Simulation summary

r2SCAN meta-GGA gives Mg2HfO4 in C2/m, monoclinic an ε∞ (isotropic average) of 3.201 and an orientationally averaged refractive index in the long-wavelength limit of 1.789.

HSE06 hybrid DFT gives Mg5In in P-62m, hexagonal a N(E) within ~0.2 eV of EF of 0.411 states/eV per atom.

HSE06+D3(BJ) predicts that ordered Ti2Sn0.5Ge0.5AsTe2 in I-42m, tetragonal (under 3 GPa pressure) has an average volume per atom of 18.4 Å³/atom.

MS-PBEl predicts that TaNiGa in F-43m has an average volume per atom of 15.3 Å³/atom.

HSE06 hybrid DFT gives TiRu2Al3 in P4/mmm, tetragonal a lowest ω_opt(Γ) (< 0 if imaginary) of 110.2 cm^-1.

HSE06 hybrid DFT gives Cd3Zn2Te5 in R3m an a-axis lattice constant of 4.516 angstrom, a lattice parameter c of 55.66 angstrom, a ρ_calc of 5.605 g/cm3, a nearest-neighbor distance averaged over all atoms of 2.743 angstrom, a min. Te–1NN distance of 2.661 angstrom and a longest Te–neighbour distance in the first coordination sphere of 2.834 angstrom.

DFT (PBEsol) gives BaCdBiBr in R-3m, rhombohedral a bulk modulus B of 31 GPa.

AM05 gives Mn3Pb in P6_3/mmc, hexagonal a total magnetic moment per atom of 1.23 Bohr magnetons per atom.

SCAN gives TiVIr2O8 in Immm, orthorhombic a total magnetic moment per atom of 0.04 Bohr magnetons per atom.

r2SCAN meta-GGA predicts that Si2CGe in P3m1 (+2.4% biaxial strain in the (0001) plane, other dimensions held) (remark: doubtful) has a room-temperature resistivity of 102.0 μΩ·cm.

Experiment gives GeTe (Fm-3m) a volume of 27.27 Å³/atom (diffraction). rev-vdW-DF2 gives GeTe in P3m1 an average volume per atom of 30.4 Å³/atom.

HSE06 hybrid DFT predicts that Pd5Pt in P4/mmm (on the lattice of Pd5Ni) has a lowest ω_opt(Γ) (< 0 if imaginary) of 64.98 cm^-1.

Stillinger-Weber (force field) predicts that Cd3Zn2S4Te in R3m has a VRH shear modulus G of 38.00 GPa, an aggregate Young's modulus Y (VRH) of 97.74 GPa, an elastic modulus C11 of 138.5 GPa, an elastic modulus C12 of 52.26 GPa, an elastic modulus C13 of 44.70 GPa and an elastic modulus C33 of 126.0 GPa.

GAM predicts that RuAl2 in I4/mmm, tetragonal (-2.25% [110] uniaxial strain) (remark: without LO-TO splitting) has a highest-frequency Γ mode without LO–TO splitting of 463 cm^-1.

optPBE-vdW gives CoAlSb in F-43m, cubic a bulk modulus B of 109 GPa.

DFT (PBEsol) predicts that manganese monoxide in P4_2/mmc, tetragonal (remark: not the ground state) has a total magnetic moment per atom of 1.59 Bohr magnetons per atom.